Calculated properties

| crystal | space group | case | observed | functional | remark | result |
|---|---|---|---|---|---|---|
| YCd2PO6 | R-3 | - | - | PBEsol | - | volume 11.1 Å³/atom |
| tetragonal La₂NiCuC | P4/mmm | - | - | PET-OMat-S (machine-learned potential) | without LO-TO splitting | top optical phonon 770 cm-1 |
| Ga2CS | P-4m2 | - | - | r2SCAN | - | lowest optical phonon at the zone centre (negative if imaginary) 154.2 cm⁻¹; mean lattice thermal conductivity at 300 K 46.33 W/(m K); lattice thermal conductivity across the c axis at 300 K 52.80 W/(m K); lattice thermal conductivity along the c axis at 300 K 33.38 W/(m K); mean lattice thermal conductivity at 300 K with a single isotope of each element 48.73 W/(m K) |
| Mo2NiRh | Pmm2 | - | - | HSE06 | - | density of states within about 0.2 eV of the Fermi level 0.582 states/eV per atom; mean Fermi velocity 4.969 10⁵ m/s |
| monoclinic CdAu₂F₈ | C2/m | - | - | optB88-vdW | doubtful | hole mass (harmonic mean over directions) 3.122 m_e |
| orthorhombic ordered HgS₀.₇₅Te₀.₂₅ | Pmn2₁ | - | - | r2SCAN+D4 | - | volume 27.9 Å³/atom |
| tetragonal Fe₂CoPtNi₂ | P4mm | -2.4% biaxial strain in the (110) plane, other dimensions held | - | PBEsol | - | lowest optical phonon at the zone centre (negative if imaginary) 89.02 cm⁻¹ |
| Ga3AlBAs5 | R3m | on the lattice of Ga3AlBP5 | - | HISS+SOC | - | calculated smallest direct gap 1.316 eV |
| trigonal ordered Hf₀.₅Ti₀.₅SeTe | P3m1 | -1% biaxial strain in the (0001) plane | - | r2SCAN+rVV10 | - | density of states within about 0.2 eV of the Fermi level 0.280 states/eV per atom; energy relative to the unstrained cell 1.905 meV/atom; mean in-plane stress, positive in tension -1.072 GPa |
| Y2La2O | P4/mmm | on the lattice of Y2Sc2O | - | HSE06 | - | calculated band gap 0.00 eV |
| monoclinic barium metaniobate (BaNb₂O₆) | C2/m | -0.8% uniaxial strain along [001] | unstrained BaNb2O6 (P21/c): volume 13.86 Å³/atom (diffraction) | r2SCAN | - | volume 15.6 Å³/atom |
| Ta3NbC2Se4 | Cm | - | - | rVV10 | - | energy of formation -0.75 eV/atom |
| AcAg2BS4 | I222 | -2.4% uniaxial strain along [100] | - | PET-OMat-S (machine-learned potential) | - | lowest optical phonon at the zone centre (negative if imaginary) 32.58 cm⁻¹ |
| cubic SrInF₆ | Fm-3m | on the lattice of CaInF6 | - | MGGAC | - | density of states within about 0.2 eV of the Fermi level 1.916 states/eV per atom |
| monoclinic ordered SrSb₂.₅As₀.₅ | Cm | - | - | SevenNet-l3i5 (machine-learned potential) | - | bulk modulus 31 GPa |
| monoclinic ordered Cd₀.₄Hg₀.₄Zn₀.₂S | Cm | - | - | rev-vdW-DF2 | doubtful: it includes the strain energy of another functional's geometry | energy of formation -0.52 eV/atom |
| trigonal Hf₄VS₆Se₄ | P3m1 | - | - | rVV10 | - | energy of formation -1.37 eV/atom |
| orthorhombic MnIrRhSn | Pmmm | - | - | PBEsol | not the ground state | lowest optical phonon at the zone centre (negative if imaginary) 111.7 cm⁻¹ |
| rhombohedral SrCu₄Ag | R3m | - | - | r2SCAN+SOC | - | volume 17.0 Å³/atom |
| Sn2PbGeSe8 | P2/m | +1.5% shear strain between [100] and [010] | - | rVV10 | - | mean distance to the nearest neighbour 2.797 Å; shortest distance from Sn to its first shell of neighbours 2.778 Å; longest distance from Sn to its first shell of neighbours 2.875 Å |
| orthorhombic TiRh₂Zn | Pmmm | - | - | r2SCAN+SOC | - | density of states within about 0.2 eV of the Fermi level 0.254 states/eV per atom; mean Fermi velocity 2.482 10⁵ m/s |
| BaAlInO4 | P63 | - | - | PBEsol | - | mean electronic relative permittivity 3.494; long-wavelength refractive index (mean over directions) 1.869; birefringence (extraordinary less ordinary index) -0.057 |
| trigonal NbW₃Ru₂C₃ | P3m1 | - | - | r2SCAN | - | calculated band gap 0.00 eV |
| tetragonal SrCoAl₆ | P4/mmm | - | - | r2SCAN | - | volume 18.9 Å³/atom |
| TaIrAl | P-62m | - | - | PBEsol | - | density of states within about 0.2 eV of the Fermi level 0.389 states/eV per atom; shear modulus (Hill average) 105.8 GPa; Young's modulus (Hill average) 276.0 GPa; elastic constant C11 388.2 GPa; elastic constant C12 203.8 GPa; elastic constant C13 140.1 GPa |
| ScNi2B2 | C2/c | on the lattice of YNi2B2 | - | r2SCAN+rVV10 | - | density of states within about 0.2 eV of the Fermi level 0.469 states/eV per atom |
| cubic LiYPdPb | F-43m | - | - | PBEsol | doubtful | mean electronic relative permittivity 25.13; long-wavelength refractive index (mean over directions) 5.013 |
| monoclinic ZrWSn₂S₈ | C2/m | - | - | PBEsol | - | bulk modulus 34 GPa |
| monoclinic ordered Ba₀.₅Sr₀.₅SbAs | Pm | - | - | TM | doubtful: it includes the strain energy of another functional's geometry | energy of formation -0.84 eV/atom |
| monoclinic lanthanum orthoantimonate (LaSbO₄) | C2/c | - | - | r2SCAN | - | mean electron mass 0.46 m_e |
| monoclinic Ga₂SSe₂ | Cm | - | - | LDA | - | hole mass (harmonic mean over directions) 0.798 m_e |
| triclinic KCdSbBrCl₅ | P1 | - | - | RS-DDH | - | calculated band gap 5.26 eV |